DFT results

Q: What does r2SCAN+D3(BJ)-ATM give for C1 O2 (No. 60) (pressure: 8 GPa)?
A: The volume per atom is 10.4 Å³ per atom.
Experiment gives C1 O2 (Pa-3) at ambient pressure a volume of 14.82 Å³/atom (150 K, diffraction).

Task: estimate the rVV10 result for C₃₈H₅₂N₂Te₂ (No. 2) (remark: doubtful: the cell isn't fully relaxed).
Answer: electron effective mass m* 1.91 m_e

Q: What does HSE06 hybrid DFT give for Cs4 F10 Ti1 V1 (No. 12) (lattice fixed to that of Rb₄TiVF₁₀)?
A: The largest local spin magnetic moment μ_spin is 1.876 μB.

Q: What does DFT (PBEsol) give for LaNiAs (P63/mmc)?
A: The volume per atom is 19.9 Å³ per atom.

Q: What does HSE12s give for Cu2 Sn1 Te3 (No. 44) (pressure: 2 GPa) (remark: doubtful)?
A: The calculated lowest direct bandgap is 0.476 eV.

Task: estimate the DFT (PBEsol) result for wurtz-kesterite Ag₂FeSiS₄ (parallel (FM) spin order).
Answer: near-Fermi-level density of states (DOS, window half-width ≈ 0.4 eV) 0.333 states/eV per atom, spin polarization near E_F -90.14 % and largest local spin magnetic moment μ_spin 3.129 μB

Q: What does DFT (PBEsol) give for CoAgAl (P3m1)?
A: The elastic modulus C13 is 80.53 GPa, the elastic modulus C33 is 219.7 GPa, the elastic modulus C44 is 44.25 GPa, the largest local spin magnetic moment μ_spin is 1.837 μB, the polycrystalline Poisson's ratio ν (Hill average) is 0.340 and the longitudinal wave velocity of the polycrystalline aggregate is 5.024 km/s.

Task: estimate the HSE12s result for Mg2SiO4 (P-3m1) (-1.5% uniaxial strain along [1-100]).
Answer: calculated lowest direct bandgap 7.114 eV and median energy of optical transitions 14.88 eV
In the lab, unstrained Mg2SiO4 (forsterite, Pnma) shows a band gap of 8.8 eV (298 K, approximate value).

Q: What does PET-OMat-S (machine-learned potential) give for Fe1 Hf2 In1 (No. 123)?
A: The heat of formation is -0.21 eV atom⁻¹.

Task: estimate the DFT (PBEsol) result for Au3 Co4 Cu1 Ni2 Pt6 (No. 1).
Answer: volume per atom 13.6 Å³ per atom

Q: What does DFT (PBEsol) give for Al2 Ni1 (No. 12) (+1.5% (100) biaxial strain)?
A: The near-Fermi-level density of states (DOS, window half-width ≈ 0.2 eV) is 0.414 states/eV per atom, the strain energy is 4.092 meV/atom and the average in-plane stress (tensile positive) is 3.298 GPa.

Q: What does PBEsol+DMFT give for As2 La2 O2 Ti1 Zn1 (No. 115) (uniaxial strain ∥ [100]: +1.5%)?
A: The calculated E_g is 0.00 eV.